With rVV10, we obtain for KrF3 (space group P21/c) a bulk modulus B0 of 16 GPa.
With LAK, we obtain for Al6NP3As2 (space group Pm) (remark: doubtful: it includes the strain energy of another functional's geometry) a heat of formation of -0.66 eV/atom.
When CdSnAs2 (I-42d) is measured, the formation enthalpy is -60.7 kJ/mol. Calculations on CdSnAs2 (space group Ama2) with PBEsol yield a heat of formation of -0.05 eV/atom.
With r2SCAN, we obtain for Fe7Pd (space group I4/mmm) a volume of 12.3 Å3/atom.
Calculations on Mg2SnSiN4 (space group I-42m) (under an applied pressure of 3 GPa) with PBEsol yield a harmonic average of the effective mass of holes over crystal directions of 1.440 m₀.
With PET-MAD-S 1.6 (machine-learned potential), we obtain for Pb3SnS4 (space group Pmn21) a heat of formation of -0.64 eV/atom.
Calculations on Mg3Cd2ZnSe6 (space group P3m1) with PBEsol yield a calculated VBM–CBM gap of 1.09 eV.
With AM05, we obtain for PbSi7C3Ge5 (space group R3m) a density of states within about 0.4 eV of the Fermi energy of 0.123 states/eV per atom.
Calculations on ZnB2O4 (space group I4/m) with MACE-MPA-0 (machine-learned potential) (remark: without LO-TO splitting) yield a highest phonon wavenumber at q = 0 (without LO–TO splitting) of 1052 cm-1.
Calculations on Rb2InBiI6 (space group R3) with MS2 yield a calculated minimum vertical band gap of 1.218 eV.
Calculations on Ti6Co5Ir (space group Immm) (uniaxial strain ε = +1% along [010]) with HSE06 yield a calculated VBM–CBM gap of 0.00 eV.
With r2SCAN, we obtain for Ta2Nb2Ir5 (space group Immm) a density of states within about 0.2 eV of the Fermi energy of 0.507 states/eV per atom, a Hill-averaged shear modulus GH of 131.5 GPa, a polycrystalline Young's modulus (Hill) of 341.8 GPa, a Poisson's ratio (Voigt–Reuss–Hill average) of 0.300, a vL (polycrystal) of 5.113 km s⁻¹ and a polycrystalline transverse sound velocity of 2.735 km s⁻¹.
Experimentally, unstrained C5H6N2O4 (P-1) has a volume of 9.88 Å³/atom (293 K, diffraction). Calculations on C5H6N2O4 (space group P-1) ((010) plane strained biaxially by +2%) with rVV10 yield a volume of 9.6 Å3/atom.
Calculations on BaSrSc4O8 (space group P-31m) (on the lattice of BaSrAl4O8) with HSE06 yield a mean NN distance of 1.985 Å and a mean bond length between the Sc site and its 4 nearest neighbours of 1.887 Å.
Calculations on SrIrPb (space group P4/nmm) (under an applied pressure of 4 GPa) with r2SCAN yield a calculated VBM–CBM gap of 0.00 eV.
With TM, we obtain for SnCl2O3S2 (space group P3_121) (remark: doubtful: it includes the strain energy of another functional's geometry) a heat of formation of -0.83 eV/atom.
With PBEsol, we obtain for TlC4O2F2 (space group P-1) (uniaxial strain ε = -0.75% along [010]) (remark: doubtful) a harmonic average of the effective mass of holes over crystal directions of 2.873 m₀.
Calculations on RbCuWO4 (space group I-4) (+1.5% biaxial strain in the (001) plane) with HSE06 yield an a of 6.004 Å, a cell parameter along the c axis of 7.765 Å, a ρ_calc of 4.708 g cm⁻³, a mean NN distance of 2.006 Å, a minimum first-shell coordination distance d_min of Rb of 3.065 Å and a distance from Rb to its farthest first-shell neighbor of 3.203 Å.
Calculations on C36H30S6 (space group P-1) with PBE0-1/3 yield a calculated minimum vertical band gap of 2.823 eV.
With HSE06, we obtain for Fe4Pt6CoNi (space group P4/mmm) (under an applied pressure of 2 GPa) a calculated VBM–CBM gap of 0.00 eV.
With PET-OMat-S (machine-learned potential), we obtain for Y2C3N6 (space group C2/m) ((001) plane strained biaxially by +1.2%) a ΔE vs. the undeformed cell of 1.778 meV per atom and an avg. in-plane stress (+ = tension) of 1.735 GPa.
With LAK, we obtain for W2B3 (space group Imm2) a density of states within about 0.2 eV of the Fermi energy of 0.247 states/eV per atom.
With HSE12s, we obtain for KMn2F7 (space group Cmmm) a net spin moment of 0.80 μ_B/atom.
With r2SCAN, we obtain for Ag2ZnSiS2Te2 (space group C2) a ρ_calc of 5.264 g cm⁻³, a mean NN distance of 2.376 Å, an a of 13.67 Å, a b lattice parameter of 5.645 Å, a cell parameter along the c axis of 5.584 Å and a conventional-cell β of 113.0 deg.